{"compound": "VGaF3", "space_group": "Pm-3m", "system": "+2% biaxial strain in the (001) plane", "method": "DFT-LDA", "magnetic moment [μB per atom]": 0.00}
{"compound": "LaRhPdSbAs", "space_group": "P4/nmm", "system": "-1.5% biaxial strain in the (001) plane", "method": "r²SCAN", "energy relative to the unstrained structure [meV atom⁻¹]": 5.594, "⟨σ∥⟩ (tension positive) [GPa]": -2.766}
{"compound": "Cu4CoSi2S7", "space_group": "C2", "method": "TASK", "remark": "not the ground state", "CBM effective mass [m₀]": 2.41}
{"compound": "Sc2RuAlO6", "space_group": "R-3", "method": "HSE", "maximum spin magnetic moment on a single atom [μ_B]": 0.885}
{"compound": "MnFe3Co3Pt", "space_group": "Pmm2", "system": "+2.4% isotropic strain within the (010) plane", "method": "BEEF-vdW", "cell volume per atom [Å³/atom]": 12.8}
{"compound": "NaMgSb", "space_group": "P4/nmm", "system": "+1% uniaxial strain along [110]", "method": "GGA-PBEsol", "length of lattice vector a [angstrom]": 4.623, "unit-cell parameter c [angstrom]": 7.611, "theoretical density [g cm⁻³]": 3.452, "average nearest-neighbor distance [angstrom]": 2.980, "shortest center-to-vertex distance in the Na coordination polyhedron [angstrom]": 3.162, "longest Na bond length in the first coordination shell [angstrom]": 3.949, "experiment": "unstrained NaMgSb (P4/nmm): a = 4.653, c = 7.64 Å (diffraction)"}
{"compound": "HoFe3Au2", "space_group": "P6/mmm", "system": "using the HoFe3Cu2 cell parameters", "method": "GGA-PBEsol", "magnetic moment [μB per atom]": 1.57}
{"compound": "Nb8CuNi3Pt12", "space_group": "R-3m", "method": "vdW-DF-cx", "remark": "doubtful: it includes the strain energy of another functional's geometry", "enthalpy of formation [eV/atom]": -0.31}
{"compound": "C2H8Cl2N4Se2Zn", "space_group": "P-1", "method": "optB88-vdW", "remark": "doubtful: it includes the strain energy of another functional's geometry", "enthalpy of formation [eV/atom]": -0.37}
{"compound": "FeMnNi3", "space_group": "Cmcm", "system": "external pressure of 5 GPa", "method": "r²SCAN", "cell volume per atom [Å³/atom]": 11.3}
{"compound": "SiGe5N8", "space_group": "Pm", "system": "+1.8% shear strain between [001] and [010]", "method": "GW (G0W0@r2SCAN)", "calculated Eg^dir [eV]": 4.628}
{"compound": "Ga4Al3SbAs6", "space_group": "R3m", "system": "shear strain of +0.75% between the [11-20] and [0001] directions", "method": "HSE", "calculated VBM–CBM gap [eV]": 0.75}
{"compound": "Ba2IrO4", "space_group": "I4/mmm", "system": "+1% isotropic strain within the (001) plane", "method": "GGA-PBEsol", "D(E) averaged from about 0.2 eV below to about 0.2 eV above EF [states/eV per atom]": 0.547, "energy relative to the unstrained structure [meV atom⁻¹]": 2.662, "⟨σ∥⟩ (tension positive) [GPa]": 2.808}
{"compound": "β-tin selenide", "system": "+2% uniaxial deformation along [001], cell otherwise fixed", "method": "DFT-LDA", "remark": "doubtful: the gap is so narrow that the bands may be inverted", "CBM effective mass [m₀]": 0.20}
{"compound": "ordered PbS0.5Te0.5", "space_group": "R3m", "system": "-1% isotropic strain within the (0001) plane", "method": "r²SCAN", "direction-averaged hole mass mh (harmonic mean) [m₀]": 0.151, "energy relative to the unstrained structure [meV atom⁻¹]": 1.440, "⟨σ∥⟩ (tension positive) [GPa]": -0.744}
{"compound": "CdZr3N", "space_group": "Cmcm", "method": "r²SCAN", "theoretical density [g cm⁻³]": 7.240, "average nearest-neighbor distance [angstrom]": 2.415, "length of lattice vector a [angstrom]": 3.352, "lattice constant b [angstrom]": 11.94, "unit-cell parameter c [angstrom]": 9.168, "mean distance between the nitrogen site and the 6 closest atoms [angstrom]": 2.274}